Simulation summary

Q: What does PBE give for Pb₃Zr₂SnO₉ [Amm2] (in the Pb₃Zr₂TiO₉ lattice)?
A: The theoretical band gap is 2.8 eV.

Task: estimate the r2SCAN result for Mg₂CdZn₅O₈ [Cm] (under biaxial strain of -0.5% in the (001) plane).
Answer: hole mass (harmonic mean over directions) 0.887 m_e, energy relative to the unstrained cell 0.343 meV/atom and mean in-plane stress, positive in tension -0.831 GPa

Q: What does LDA give for MgMnTe₂ [P4̄m2]?
A: The volume is 30 Å³/atom.

Task: estimate the LDA result for TiCr2Ta3C6 [P3].
Answer: density of states within about 0.4 eV of the Fermi level 0.505 states/eV per atom

Q: What does MEAM (force field) give for MnFe2Ni3 [C2/m] (remark: without LO-TO splitting)?
A: The highest zone-center phonon frequency is 271 cm-1.

Q: What does PET-OMat-S (machine-learned potential) give for MoPt2-type VPt₂ [Immm] (under biaxial strain of +2.4% in the (100) plane)?
A: The volume is 15 Å³/atom.
When unstrained VPt2 (Immm) is measured, the volume is 14.39 Å³/atom (diffraction).

Task: estimate the HSE06@PBE result for cubic CsPbBr3 [Pm-3m] (-2.4% uniaxial strain along [110]).
Answer: theoretical band gap 2.3 eV

Q: What does GLLB-SC give for Cd₄S₃Se [P4̄3m] (ε_[110] = -1%, uniaxial)?
A: The theoretical smallest direct gap is 1.909 eV.

Task: estimate the r2SCAN result for Na9Ga4 [Cmcm] (+2% biaxial strain in the (001) plane) (remark: doubtful).
Answer: density of states within about 0.4 eV of the Fermi level 0.363 states/eV per atom

Q: What does PBE give for Pb₂NbSnO₆ [P4/mmm] (at 2.5 gigapascals)?
A: The density of states within about 0.2 eV of the Fermi level is 0.340 states/eV per atom.

Task: estimate the rSCAN result for Ta2Nb3VN6 [P3m1].
Answer: theoretical band gap 0.0 eV

Task: estimate the PBE result for Li₈S₃O [Pm3̄m].
Answer: lattice constant a 5.459 Å, density 1.712 g/cm³, mean distance to the nearest neighbour 2.265 Å, shortest distance from S to its first shell of neighbours 2.418 Å and longest distance from S to its first shell of neighbours 2.418 Å